First-principles data

[DFT (LDA)] ordered CsBr0.5I0.5 in P4/mmm, no. 123: volume = 37.7 Å³/atom
[PET-OMat-S (machine-learned potential)] CuNi2AgAl4 in P4/mmm: volume = 13.3 Å³/atom
[DFT (LDA)] AuLa2Mn3Si4 in P-4m2, no. 115, +1.5% biaxial strain in the (001) plane: volume = 16.9 Å³/atom
[r2SCAN+rVV10] CdI2-type tin(IV) selenide: volume = 26.4 Å³/atom; vs measured: volume = 25.74 Å³/atom (diffraction)
[DFT (PBE)] AlGa2P3 in P3m1, no. 156, +1.2% uniaxial strain along [1-100]: volume = 21.3 Å³/atom
[BLYP] dinickel germanide in P6_3/mmc, no. 194, -1% biaxial strain in the (0001) plane: volume = 12.6 Å³/atom
[optB88-vdW] Pb2ZrGeN4 in Cm: volume = 17.2 Å³/atom
[DFT (LDA)] FeNi3ZnAl3 in P4mm: volume = 11.2 Å³/atom